Computed values

We ran GFN1-xTB (tight binding) on InGa4As5 (I-4) and found that its c44 is 34.01 GPa, its Poisson's ratio (Hill) is 0.304, its Vickers hardness (empirical model) is 4.072 GPa, its speed of sound (longitudinal, polycrystalline) is 4.263 km/s, its polycrystalline transverse sound velocity is 2.261 km/s and its Debye temperature (elastic) is 260.1 K.

We ran PBEsol on B2 ZnY (No. 221) and found that its c44 is 46.75 GPa, its Poisson's ratio (Hill) is 0.277, its speed of sound (longitudinal, polycrystalline) is 4.360 km/s, its polycrystalline transverse sound velocity is 2.420 km/s and its Debye temperature (elastic) is 287.3 K. In the lab, it shows a C44 of 47.3 GPa (single crystal, single-crystal measurement) and a Debye temperature of 307 K (from the elastic constants, on a single crystal).

When LiIBr2 (No. 194) is calculated with rev-vdW-DF2, the c44 is -4.59 GPa.

We ran MACE-MPA-0 (machine-learned potential) on MgTiGa2 (No. 123) and found that its c44 is 67.97 GPa, its Poisson's ratio (Hill) is 0.230, its speed of sound (longitudinal, polycrystalline) is 5.532 km/s, its polycrystalline transverse sound velocity is 3.278 km/s and its Debye temperature (elastic) is 425.2 K.

When Al2BAs3 (No. 119) is calculated with PET-OMAD-S (machine-learned potential), the c44 is 57.68 GPa, the Poisson's ratio (Hill) is 0.258, the Vickers hardness (empirical model) is 7.138 GPa, the speed of sound (longitudinal, polycrystalline) is 5.958 km/s, the polycrystalline transverse sound velocity is 3.402 km/s and the Debye temperature (elastic) is 417.3 K.

When Al4PAsSb2 (P-4m2) is calculated with SevenNet-l3i5 (machine-learned potential), the c44 is 31.53 GPa, the Poisson's ratio (Hill) is 0.311, the Vickers hardness (empirical model) is 3.924 GPa, the speed of sound (longitudinal, polycrystalline) is 5.120 km/s, the polycrystalline transverse sound velocity is 2.681 km/s and the Debye temperature (elastic) is 300.4 K.

When MgCd2ZnO4 (No. 156) is calculated with PET-MAD-S 1.6 (machine-learned potential), the c44 is 19.09 GPa, the Poisson's ratio (Hill) is 0.397, the speed of sound (longitudinal, polycrystalline) is 5.141 km/s, the polycrystalline transverse sound velocity is 2.127 km/s and the Debye temperature (elastic) is 297.7 K.

We ran PET-MAD-S 1.6 (machine-learned potential) on Ti6RuAlC4 (P-6m2) and found that its c44 is 71.73 GPa, its Poisson's ratio (Hill) is 0.272, its speed of sound (longitudinal, polycrystalline) is 7.759 km/s, its polycrystalline transverse sound velocity is 4.346 km/s and its Debye temperature (elastic) is 623.9 K.

We ran PBEsol on In2PAs (No. 166) and found that its c44 is 23.33 GPa, its Poisson's ratio (Hill) is 0.282, its Vickers hardness (empirical model) is 4.221 GPa, its speed of sound (longitudinal, polycrystalline) is 4.226 km/s, its polycrystalline transverse sound velocity is 2.329 km/s and its Debye temperature (elastic) is 257.5 K.

We ran PET-MAD-S 1.6 (machine-learned potential) on Ti2Ru3Sb2 (No. 160) and found that its c44 is 78.79 GPa, its Poisson's ratio (Hill) is 0.293, its speed of sound (longitudinal, polycrystalline) is 5.556 km/s, its polycrystalline transverse sound velocity is 3.008 km/s and its Debye temperature (elastic) is 390.6 K.

We ran rVV10 on Sn2P2Te5 (No. 164) and found that its c44 is 37.72 GPa and its Poisson's ratio (Hill) is 0.250.

When CsKSeF6 (No. 149) is calculated with PET-MAD-S 1.6+D3(BJ) (machine-learned potential), the c44 is 7.26 GPa, the Poisson's ratio (Hill) is 0.388, the speed of sound (longitudinal, polycrystalline) is 2.645 km/s, the polycrystalline transverse sound velocity is 1.133 km/s and the Debye temperature (elastic) is 135.8 K.

When Cd6MgTe7 (No. 160) is calculated with PET-OMat-S (machine-learned potential), the c44 is 10.95 GPa, the Poisson's ratio (Hill) is 0.338, the speed of sound (longitudinal, polycrystalline) is 3.138 km/s, the polycrystalline transverse sound velocity is 1.551 km/s and the Debye temperature (elastic) is 156.9 K.

We ran PBEsol on CoZn3Te4 (No. 111) and found that its c44 is 30.38 GPa, its highest phonon frequency at q = 0 for the cell used in the calculation is 225.6 cm-1, its maximum spin magnetic moment on a single atom is 1.937 Bohr magnetons, its Poisson's ratio (Hill) is 0.306, its speed of sound (longitudinal, polycrystalline) is 3.738 km/s and its polycrystalline transverse sound velocity is 1.978 km/s.

We ran PBEsol on K2SeO4 (I4/mmm) and found that its c44 is 16.43 GPa, its Poisson's ratio (Hill) is 0.233, its speed of sound (longitudinal, polycrystalline) is 5.151 km/s, its polycrystalline transverse sound velocity is 3.038 km/s and its Debye temperature (elastic) is 419.9 K.

We ran PET-OMAD-S (machine-learned potential) on Ta4AlGe (No. 97) and found that its c44 is 112.2 GPa, its Poisson's ratio (Hill) is 0.286, its speed of sound (longitudinal, polycrystalline) is 4.729 km/s, its polycrystalline transverse sound velocity is 2.587 km/s and its Debye temperature (elastic) is 336.7 K.

When GaWCN (No. 156) is calculated with PET-OMat-S (machine-learned potential), the c44 is 34.51 GPa, the Poisson's ratio (Hill) is 0.362, the speed of sound (longitudinal, polycrystalline) is 5.247 km/s, the polycrystalline transverse sound velocity is 2.438 km/s and the Debye temperature (elastic) is 352.6 K.

We ran SevenNet-0+D3(BJ) (machine-learned potential) on BaCaSe2O6 (R-3) and found that its c44 is 21.12 GPa, its Poisson's ratio (Hill) is 0.317, its speed of sound (longitudinal, polycrystalline) is 4.372 km/s, its polycrystalline transverse sound velocity is 2.261 km/s and its Debye temperature (elastic) is 293.1 K.

We ran PET-OMAD-S (machine-learned potential) on Cd4Cu4S7Se (P3m1) and found that its c44 is 10.62 GPa, its Poisson's ratio (Hill) is 0.404, its speed of sound (longitudinal, polycrystalline) is 4.154 km/s, its polycrystalline transverse sound velocity is 1.668 km/s and its Debye temperature (elastic) is 204.6 K.

When BaAgP (No. 187) is calculated with PBEsol, the c44 is 27.79 GPa, the Poisson's ratio (Hill) is 0.256, the speed of sound (longitudinal, polycrystalline) is 4.156 km/s, the polycrystalline transverse sound velocity is 2.381 km/s and the Debye temperature (elastic) is 269.1 K.

We ran PET-MAD-S 1.6+D3(BJ) (machine-learned potential) on HgAlSF (P3m1) and found that its c44 is 1.39 GPa and its Poisson's ratio (Hill) is 0.327.

When CdWN2 (No. 194) is calculated with PET-OMAD-S (machine-learned potential), the c44 is 31.30 GPa and the Poisson's ratio (Hill) is 0.335.

We ran SevenNet-l3i5 (machine-learned potential) on SrLa2ZrO6 (No. 146) and found that its c44 is 41.93 GPa, its Poisson's ratio (Hill) is 0.312, its speed of sound (longitudinal, polycrystalline) is 5.351 km/s, its polycrystalline transverse sound velocity is 2.798 km/s and its Debye temperature (elastic) is 366.4 K.

When Sc2RuNi (No. 225) is calculated with r²SCAN, the c44 is 61.45 GPa, the Poisson's ratio (Hill) is 0.305, the speed of sound (longitudinal, polycrystalline) is 5.808 km/s, the polycrystalline transverse sound velocity is 3.079 km/s and the Debye temperature (elastic) is 406.7 K.

When K2PbSnAs2 (P3m1) is calculated with PET-OMat-S (machine-learned potential), the c44 is 11.57 GPa, the Poisson's ratio (Hill) is 0.260, the speed of sound (longitudinal, polycrystalline) is 2.840 km/s, the polycrystalline transverse sound velocity is 1.617 km/s and the Debye temperature (elastic) is 165.5 K.

We ran WC on LiTaOsGe (No. 216) and found that its c44 is 129.8 GPa, its Poisson's ratio (Hill) is 0.308, its speed of sound (longitudinal, polycrystalline) is 4.917 km/s, its polycrystalline transverse sound velocity is 2.591 km/s and its Debye temperature (elastic) is 355.9 K.

We ran PET-MAD-S 1.6 (machine-learned potential) on LaPdGa2Al4 (P4/mmm) and found that its c44 is 62.28 GPa, its Poisson's ratio (Hill) is 0.233, its speed of sound (longitudinal, polycrystalline) is 5.406 km/s, its polycrystalline transverse sound velocity is 3.191 km/s and its Debye temperature (elastic) is 395.8 K.

We ran PBEsol on BiSeO (No. 139) and found that its c44 is 4.58 GPa and its Poisson's ratio (Hill) is 0.386.

We ran PET-MAD-S 1.6 (machine-learned potential) on CaPdTe (No. 187) and found that its c44 is 18.79 GPa, its Poisson's ratio (Hill) is 0.318, its speed of sound (longitudinal, polycrystalline) is 4.079 km/s, its polycrystalline transverse sound velocity is 2.106 km/s and its Debye temperature (elastic) is 241.3 K.

We ran PET-OMAD-S+D3(BJ) (machine-learned potential) on MgLa2HfO6 (R-3) and found that its c44 is 69.11 GPa, its Poisson's ratio (Hill) is 0.280, its speed of sound (longitudinal, polycrystalline) is 5.644 km/s, its polycrystalline transverse sound velocity is 3.118 km/s and its Debye temperature (elastic) is 441.7 K.

We ran SevenNet-l3i5 (machine-learned potential) on CaLuSe2 (No. 166) and found that its c44 is 41.14 GPa, its Poisson's ratio (Hill) is 0.300, its speed of sound (longitudinal, polycrystalline) is 3.896 km/s, its polycrystalline transverse sound velocity is 2.084 km/s and its Debye temperature (elastic) is 239.8 K.

We ran PET-OMat-S (machine-learned potential) on NbAg3 (P4/nmm) and found that its c44 is 47.84 GPa and its Poisson's ratio (Hill) is 0.404.